DFT results

| Compound | Space group | Case | Method | Remark | Theoretical band gap [eV] | observed |
|---|---|---|---|---|---|---|
| tin zirconium oxide SnZrO3 | Amm2 | -0.5% isotropic strain within the (010) plane | PBEsol | - | 1.92 | - |
| C2H4FNS | P-1 | under an applied pressure of 3 GPa | CAM-B3LYP | doubtful: the step to a band edge, which was taken from another method's bands, may not hold here | 6.89 | - |
| Sc3RuIr2Ga3 intermetallic | P-62m | - | MS-PBEl | - | 0.00 | - |
| PdAg2CuIn2 intermetallic | P3m1 | using the NiAg2CuIn2 cell parameters | optB86b-vdW | - | 0.00 | - |
| C5H5FIN | P21/m | under an applied pressure of 3 GPa | DD-RSH-CAM | - | 4.05 | - |
| ScZr3Cu4 | I4/mmm | I4/mmm order with 42% unlike pairs | PBEsol | - | 0.00 | - |
| Ag8In3Sn intermetallic | R3m | uniaxially strained by +3% along [0001] | HSE06 | - | 0.00 | - |
| PtIn2GeO6 | R3 | +2.4% uniaxial strain along [0001] | vdW-DF2 | - | 0.75 | - |
| indium niobium oxide InNbO4 | P21212 | - | HSE06 | - | 3.82 | - |
| La2Sc2HfZrPt4 | C222 | +2.25% shear strain between [100] and [001] | HSEsol+SOC | - | 0.00 | - |
| Hg4SSeTe2 | C2 | - | r2SCAN | - | 0.00 | - |
| C16H4Cl4N4 | P-1 | - | PBEsol0 | - | 2.94 | - |
| IrCo5Ag2 | Amm2 | -1% uniaxial strain along [001] | HISS | - | 0.00 | - |
| scheelite HfGeO4 | - | under +2.25% shear between [110] and [001] | HSE06 | - | 6.26 | - |
| α-PbO | - | uniaxially strained by -2% along [110] | r2SCAN | - | 1.45 | unstrained PbO (tetragonal alpha-PbO (litharge), P4/nmm): band gap 1.8 eV (single crystal, reflectivity) |
| ZnSb2Te | R3m | - | HSE06+D3(BJ) | - | 0.35 | - |
| yttrium tungsten copper oxide YW4Cu3O12 | Im-3 | using the YCr4Cu3O12 cell parameters | HSE06 | - | 0.00 | - |
| Nb5Mo3 intermetallic | P4/mmm | - | LDA | - | 0.00 | - |
| AlIn4N4As | I-4m2 | - | HSE06 | - | 0.00 | - |
| Hf8NiCu3 intermetallic | P4/mmm | - | r2SCAN | - | 0.00 | - |
| rock-salt RbF | Fm-3m | - | PBE0 | - | 8.51 | band gap 10.3 eV |
| MoTa2S2Se4 | P3m1 | - | TPSS | - | 0.00 | - |
| MnCo3Al2 | P-3m1 | -1.5% uniaxial strain along [0001] | PBEsol+DMFT | - | 0.00 | - |
| Zr3Ti3CoSeS | P-6 | - | r2SCAN | - | 0.00 | - |
| barium titanium oxide BaTi2O5 | Pnma | - | B3PW91 | - | 4.72 | BaTi2O5 (C2): band gap 3.4 eV (single crystal, optical absorption edge) |
| Hf2Co3Ga | R-3m | - | r2SCAN | - | 0.00 | - |
| Cd5OTe4 | I-4m2 | - | PBEsol | - | 0.34 | - |
| Hf2Ir3Ni3 intermetallic | Pmmm | +0.75% isotropic strain within the (010) plane | MS-PBEl | - | 0.00 | - |
| barium palladium sulfide BaPdS2 | Cmcm | -1% isotropic strain within the (001) plane | optB88-vdW | - | 0.26 | - |
| Ga2InBP4 | Imm2 | - | HSE06 | - | 1.19 | - |
| CdLaPS | R-3m | under +5.4% shear between [0001] and [1-100] | PBEsol | - | 0.63 | - |
| ZrNbGa4 intermetallic | P6/mmm | - | HSE06 | - | 0.00 | - |